Simulation summary

## natroxalate (Na₂C₂O₄)
derived from diffusion Monte Carlo on cohesion (with LDA's fixed nodes) and from the RPA on formation and cohesion (on r2SCAN's orbitals) results
cohesive-energy deficit in the random-phase approximation (RPA): 0.23 eV atom⁻¹

## V₃Co₂₀B₆ (space group Fm3̄m, cubic)
PBEsol+DMFT at 600 K with a fixed double counting results
minimum of the magnetic-ion character at the VBM and at the CBM (DMFT, 0 if gapless or if the gap is set by a wide band): 0.00 %

## ceria (CeO2) (space group Fm-3m)
HSE06 results
calculated bandgap: 3.52 eV
measured: optical gap 3.25 eV (from O 2p to Ce 4f states, at an unstated temperature, by diffuse reflectance)

## rutile-type CrO₂
r²SCAN results
magnetic moment per atom: 0.67 μB/atom
measured: saturation moment per atom 0.67 μB (rutile, 0 K)

## Fe₅Al₆ (space group Immm, orthorhombic)
r²SCAN results
largest site-resolved magnetic moment: 2.47 μB
volume magnetization μ0M: 0.00 T
modulus of the electron spin polarization P(EF): 0.00 %
FM stabilisation energy against the most favourable competing order: -17.2 meV per magnetic atom

## (201̄)-oriented Tb₂W₂C₃ surface (space group C2/m, monoclinic)
r²SCAN results
surface formation energy: 2.14 J/m2

## CaIn₂Cl₄ (space group Pbam, orthorhombic)
GW (G0W0 from r2SCAN) results
calculated bandgap: 4.22 eV

## chalcopyrite CuGaTe₂ (space group I4̄2d, tetragonal)
DD-r2SCANH with spin-orbit coupling results
calculated bandgap: 1.00 eV
measured: band gap 1.24 eV (chalcopyrite, direct)

## CuAlGeS₄ (space group I4̄, tetragonal)
r²SCAN results
volume: 20.4 A^3/atom

## CoP₃ skutterudite
r²SCAN results
bulk elastic modulus: 158 GPa
measured: bulk modulus 152 GPa (skutterudite)

## Mg4TiN4 (space group P-1)
r²SCAN results
calculated smallest direct gap: 2.38 eV

## BiMg₂InO₆ (space group R3, rhombohedral)
r²SCAN results
volume: 11.8 A^3/atom

## BaMn₂O₄ (space group P2₁/m, monoclinic)
r2SCAN+U results
volume: 13.9 A^3/atom

## Tc3Pd (space group P63/mmc)
r²SCAN results
E_form: -0.09 eV atom⁻¹

## CaCoIn₅ (space group P4/mmm, tetragonal)
PBEsol results
magnetic moment per atom: 0.00 μB/atom

## NaGdTi2O6 (space group Pmn21), (110) surface
r2SCAN+U results
surface formation energy: 1.28 J/m2

## AlVO₃ (space group R3̄, rhombohedral)
HSE06 results
largest site-resolved magnetic moment: 1.50 μB
volume magnetization μ0M: 0.00 T
FM stabilisation energy against the most favourable competing order: -33.9 meV per magnetic atom

## Pt₂V₈O₁₅ (space group C2/c, monoclinic)
r²SCAN results
calculated smallest direct gap: 0.11 eV

## CsLuCdTe₃ (space group Cmcm, orthorhombic)
HSE06 results
magnetic moment per atom: 0.00 μB/atom

## Ba₄Ir₂O₉ (space group P3̄m1, trigonal), double counting: fixed, bands: pbesol, kelvin: 600
PBEsol+DMFT at 600 K with a fixed double counting, paramagnetic results
DMFT-calculated electronic gap of the paramagnet: 0.0 eV
DMFT mass enhancement: 2.09
DMFT Sommerfeld coefficient Cel/T per formula unit: 114.1 mJ/(mol K²)
maximum single-axis long-lived local moment of the paramagnetic phase from DMFT: 1.02 μB
maximum instantaneous local moment along a single axis (DMFT): 1.718 μB

## CdSiP2 (space group I-42d)
r2SCAN+rVV10 results
shear modulus: 42 GPa
E: 109 GPa

## (221̄)-oriented MgBe₂Se₃ surface (space group Cc, monoclinic)
r2SCAN+rVV10 results
surface formation energy: 0.80 J/m2

## Li₂BeCl₄ (space group Pnma, orthorhombic)
HSE06 results
calculated bandgap: 7.82 eV

## ilmenite-type ZnSiO₃
r²SCAN results
magnetic moment per atom: 0.00 μB/atom

## BiInTe₂ (space group R3̄m, rhombohedral)
r2SCAN+rVV10 results
bulk elastic modulus: 37 GPa

## Ag₂ZnSiO₄ (space group Pc, monoclinic)
r2SCAN+rVV10 results
ρ: 6.06 g/cm^3
energy above the convex hull of competing phases: 10 meV/atom
E_coh: 4.66 eV atom⁻¹

## BaV₃O₈ (space group P2₁/m, monoclinic)
r2SCAN+U results
E_form: -2.67 eV atom⁻¹

## Ga₂Al₄O₉ (space group P3̄c1, trigonal)
r²SCAN results
bulk elastic modulus: 249 GPa

## ZnSO₄ (space group Pnma, orthorhombic)
AFQMC on the volume (against r2SCAN) results
AFQMC volume correction: 0.0 %

## ordered Hg₀.₇₅Cd₀.₂₅Te (space group P4̄3m, cubic)
r2SCAN+rVV10 results
E_form: -0.25 eV atom⁻¹

## MnPd₃Cu₄ (space group R3̄m, rhombohedral)
r²SCAN results
ρ: 9.82 g/cm^3
energy above the convex hull of competing phases: 62 meV/atom
E_coh: 4.06 eV atom⁻¹
DOS at EF: 0.25 per eV per atom

## Mg₂Cd₃TeS₄ (space group I4̄m2, tetragonal)
HSE06 results
calculated bandgap: 1.73 eV